crystal	symmetry	system	functional	remark	result	measured
MgHf2CoIr2Al2	P-4m2	-	DFT (r2SCAN)	-	magnitude of CQ(Hf) 678 MHz; highest ν_NQR(Hf) 137 MHz	-
NiPd2Pt9	P4/mmm	-	DFT (r2SCAN)	-	absolute value of the spin moment μS at the Ni site (SOC included) 1.16 Bohr magnetons	-
In2Ga	C2/m	-	DFT (r2SCAN)	-	energy above the ground-state hull 82 meV per atom	-
Ba2Pt3AuGe4	P-4m2	-	DFT (r2SCAN)	-	magnitude of CQ(Au) 131 MHz; highest ν_NQR(Au) 65.4 MHz	-
bismuth copper oxytelluride	P4/nmm	-	GW (G₀W₀@HSE06)	-	calculated Eg^dir 0.79 eV	-
Na4Cr3VO8	R-3m	-	DFT (r2SCAN)	-	asymptotic Curie temperature -171 K	-
Sm3Au3Sb4	I-43d	197Au Mössbauer parameters	r2SCAN+rVV10	-	quadrupolar splitting for Au 0.03 mm/s; zz component of the Au electric-field-gradient tensor in its principal axis system 0.24 ×10²¹ V/m²; ηQ(Au) 0.00	-
PrTe2Se	Cmcm	-	r2SCAN+rVV10	-	light transmittance τv of a 10 nm layer 55 %	-
Ga2GeO4	Ama2	-	DFT (r2SCAN)	-	square root of the per-axis mean-square displacement (MSD) of Ga at 298 K 0.087 Å; square root of the per-axis mean-square displacement (MSD) of Ge at 298 K 0.091 Å; square root of the per-axis mean-square displacement (MSD) of O at 298 K 0.110 Å	-
R-3m GeSb2Te4(0001) on P-43m Cu3TaS4(110)	-	-	r2SCAN+rVV10 with HSE06 band edges	this method missed its lab check	ΔEc (GeSb2Te4 relative to Cu3TaS4) -2.06 eV	-
SrYSi4N7	P6_3mc	point defect V_Y^{×}, yttrium-rich environment	DFT (r2SCAN)	-	unrelaxed E_form 13.08 eV	-
titanium trisulfide	P2_1/m	geometry optimized at the r²SCAN+rVV10 level	G0W0 and the Wannier-Mott model, for the lowest exciton, which may be dark or indirect	with the binding by the Wannier–Mott model	calculated optical bandgap (Eg^opt) 1.03 eV	optical gap = 1.0 eV (rounded literature value)
Ti2Rh3Sn2	R3m	-	DFT (r2SCAN)	-	T_Curie 133 K; mean-field ordering temperature 145 K; asymptotic Curie temperature 145 K; magnon bandwidth 85 meV; spin-wave stiffness constant D 848 meV Å²; Aex 2.8 pJ/m	-
CrNiIr2	P4/mmm	-	r2SCAN + SOC	-	orbital magnetic moment of nickel with spins along c 0.032 Bohr magnetons; orbital magnetic moment of iridium with spins along c 0.096 Bohr magnetons; nickel orbital moment m_orb for S ∥ a 0.002 Bohr magnetons; iridium orbital moment m_orb for S ∥ a 0.104 Bohr magnetons	-
Zr6MnAl2	P-62m	-	r2SCAN + SOC	-	magnetocrystalline anisotropy coefficient 0.044 MJ/m³; magnetocrystalline anisotropy energy 0.052 meV per magnetic atom	-
LaAu3In7	R-3c	197Au Mössbauer parameters	DFT (r2SCAN)	-	quadrupolar splitting for Au -0.99 mm/s; zz component of the Au electric-field-gradient tensor in its principal axis system -9.04 ×10²¹ V/m²; ηQ(Au) 0.44	-